PBEsol run on YSc2InN4 [R3m] finished: a-axis length = 3.282 angstrom, unit-cell edge length c = 31.64 angstrom, calculated density = 5.903 g/cm3, average nearest-neighbour interatomic distance = 2.287 angstrom, average bond length from In to its 6 closest atoms = 2.327 angstrom
PBE+D3(BJ) run on WSeTe [Cm] finished: a-axis length = 27.35 angstrom, unit-cell edge length b = 3.388 angstrom, unit-cell edge length c = 5.860 angstrom
PBE run on Sc2Y3AlN6 [P2/m], N-site O (next to 2 Sc and 4 Y), 1 in 12 finished: a-axis length = 5.734 angstrom, unit-cell edge length b = 3.278 angstrom, unit-cell edge length c = 8.055 angstrom, mean distance between the dopant and its 6 nearest neighbours = 2.393 angstrom, ΔV/V (per-atom volumes) = -0.584 %
PBEsol run on Ga2PAs [R3m], S substituting for As (site 2 of 2), 1 in 8 finished: a-axis length = 3.932 angstrom, unit-cell edge length c = 38.39 angstrom, mean distance between the dopant and its 4 nearest neighbours = 2.453 angstrom, ΔV/V (per-atom volumes) = 0.348 %
LDA run on MgSc4CdAl2 [R-3m], Li substituting for Mg, 1 in 4 finished: a-axis length = 4.782 angstrom, unit-cell edge length c = 23.48 angstrom, mean distance between the dopant and its 8 nearest neighbours = 2.887 angstrom, ΔV/V (per-atom volumes) = -0.497 %
rev-vdW-DF2 run on 2H-WTe2 [P63/mmc] finished: a-axis length = 3.542 angstrom, unit-cell edge length c = 14.16 angstrom, calculated density = 9.477 g/cm3, average nearest-neighbour interatomic distance = 2.737 angstrom, mean interlayer distance = 7.079 angstrom [experiment: WTe2 (orthorhombic, Pmn21): density = 9.43 g/cm³ (298 K)]
PBE run on AgAl [R-3m] finished: a-axis length = 2.962 angstrom, unit-cell edge length c = 13.39 angstrom
PBEsol run on Ge2SiN4 [I-42d], Ge-site Ga, 1 in 8 finished: a-axis length = 6.755 angstrom, unit-cell edge length c = 6.615 angstrom, mean distance between the dopant and its 4 nearest neighbours = 1.908 angstrom, ΔV/V (per-atom volumes) = 0.775 %
PBE+D3(BJ) run on Mo4SSe7 [P3m1] finished: a-axis length = 3.261 angstrom, unit-cell edge length c = 25.29 angstrom
PBEsol run on Fe2NiSi [F-43m] finished: a-axis length = 5.565 angstrom, calculated density = 7.651 g/cm3, average nearest-neighbour interatomic distance = 2.410 angstrom, shortest nearest-neighbor distance = 2.410 angstrom [experiment: a = 5.671 Å (inverse Heusler, Hg2CuTi type, XRD refinement)]
PBEsol run on Na14Mn2O9 [P-3], O-site H (site 3 of 3), 1 in 9 finished: a-axis length = 6.733 angstrom, unit-cell edge length c = 9.439 angstrom, mean distance between the dopant and its 8 nearest neighbours = 2.631 angstrom, ΔV/V (per-atom volumes) = 4.363 %
PBE run on CaCo2As2 [I4/mmm] finished: a-axis length = 4.016 angstrom, unit-cell edge length c = 10.27 angstrom [experiment: c = 10.273 Å (ThCr2Si2-type collapsed tetragonal, x-ray diffraction)]
PBEsol run on ordered Ta0.5Nb0.5C [P-6] finished: a-axis length = 5.239 angstrom, unit-cell edge length c = 6.006 angstrom
PBEsol run on Ta2Nb2CN3 [C2/m] finished: a-axis length = 12.11 angstrom, unit-cell edge length b = 2.983 angstrom, unit-cell edge length c = 5.163 angstrom, calculated density = 11.84 g/cm3, average nearest-neighbour interatomic distance = 2.192 angstrom, conventional unit cell angle β = 115.2 deg
PBE+D3(BJ) run on SbSeI [Pnma] finished: a-axis length = 8.619 angstrom, unit-cell edge length b = 4.110 angstrom, unit-cell edge length c = 10.41 angstrom [experiment: a = 8.698, b = 4.127, c = 10.412 Å (diffraction, on the paper's own axes)]
r2SCAN run on Na3OCl [Pm-3m], Se substituting for Cl, 1 in 8 finished: a-axis length = 4.470 angstrom, mean distance between the dopant and its 12 nearest neighbours = 3.093 angstrom, ΔV/V (per-atom volumes) = 0.876 %
PBE+D3(BJ) run on CdSn5O6 [Pm] finished: a-axis length = 6.030 angstrom, unit-cell edge length b = 3.897 angstrom, unit-cell edge length c = 8.927 angstrom, calculated density = 6.400 g/cm3, average nearest-neighbour interatomic distance = 2.182 angstrom, conventional unit cell angle β = 97.24 deg
PBEsol run on Co3PdGeSi3 [R3] finished: a-axis length = 6.373 angstrom, unit-cell edge length c = 7.984 angstrom
PBEsol run on Pt3PdGe2Si2 [Pm] finished: a-axis length = 5.703 angstrom, unit-cell edge length b = 3.598 angstrom, unit-cell edge length c = 6.028 angstrom
PBE run on Te5Se [P2] finished: a-axis length = 5.814 angstrom, unit-cell edge length b = 4.534 angstrom, unit-cell edge length c = 7.728 angstrom, calculated density = 5.845 g/cm3, average nearest-neighbour interatomic distance = 2.770 angstrom, conventional unit cell angle β = 90.94 deg
r2SCAN run on CsOs2O6 [I41/amd], O-site Cl, 1 in 24 finished: a-axis length = 7.213 angstrom, unit-cell edge length c = 10.30 angstrom, mean distance between the dopant and its 2 nearest neighbours = 2.438 angstrom, ΔV/V (per-atom volumes) = 2.446 %
PBE run on Co2PtPd [Cmmm] finished: a-axis length = 5.365 angstrom, unit-cell edge length b = 7.448 angstrom, unit-cell edge length c = 2.680 angstrom
rev-vdW-DF2 run on Fe2AsCl [P4mm], Cl-site S, 25% S finished: a-axis length = 3.448 angstrom, unit-cell edge length c = 5.878 angstrom, mean distance between the dopant and its 4 nearest neighbours = 2.224 angstrom, ΔV/V (per-atom volumes) = -1.562 %
PBEsol run on GaN [Cmc21], under -1.2% of biaxial strain in the (11-20) plane finished: a-axis length = 3.208 angstrom, unit-cell edge length b = 5.444 angstrom, unit-cell edge length c = 5.121 angstrom
PBE run on L10 NiCu [P4/mmm] finished: a-axis length = 2.508 angstrom, unit-cell edge length c = 3.609 angstrom, calculated density = 8.938 g/cm3, average nearest-neighbour interatomic distance = 2.508 angstrom, shortest nearest-neighbor distance = 2.508 angstrom
PBEsol run on AlB2N3 [P3m1] finished: a-axis length = 2.746 angstrom, unit-cell edge length c = 6.777 angstrom, calculated density = 3.401 g/cm3, average nearest-neighbour interatomic distance = 1.592 angstrom, shortest nearest-neighbor distance = 1.520 angstrom
PBEsol run on YInSSe2, 2D form finished: a-axis length = 3.978 angstrom, separation of the outermost nuclei along the surface normal = 6.278 angstrom
PBE run on ordered Si0.5Ge0.5 [P2/m], Ge-site Bi (next to 1 Ge and 3 Si), 1 in 12 finished: a-axis length = 6.953 angstrom, unit-cell edge length b = 4.011 angstrom, unit-cell edge length c = 9.799 angstrom, mean distance between the dopant and its 4 nearest neighbours = 2.690 angstrom, ΔV/V (per-atom volumes) = 3.101 %
LDA run on K2Ga3 [I4/mmm], Ga-site Hg (4-fold site), 8.33% Hg finished: a-axis length = 6.003 angstrom, unit-cell edge length c = 14.24 angstrom, mean distance between the dopant and its 4 nearest neighbours = 2.825 angstrom, ΔV/V (per-atom volumes) = 1.176 %
PBEsol run on CoNiSi4 [R-3m], Ni-site Cu, 1 in 4 finished: a-axis length = 3.783 angstrom, unit-cell edge length c = 18.57 angstrom, mean distance between the dopant and its 8 nearest neighbours = 2.382 angstrom, ΔV/V (per-atom volumes) = 1.081 %
PBEsol run on Hf2Zr3C2N3 [Immm] finished: a-axis length = 3.243 angstrom, unit-cell edge length b = 4.563 angstrom, unit-cell edge length c = 16.20 angstrom, calculated density = 9.648 g/cm3, average nearest-neighbour interatomic distance = 2.264 angstrom, average bond length from C to its 6 closest atoms = 2.286 angstrom
LDA run on Hg3SeTe2 [P3m1], Se-site I, 1 in 4 finished: a-axis length = 4.534 angstrom, unit-cell edge length c = 11.06 angstrom, mean distance between the dopant and its 4 nearest neighbours = 3.057 angstrom, ΔV/V (per-atom volumes) = 3.305 %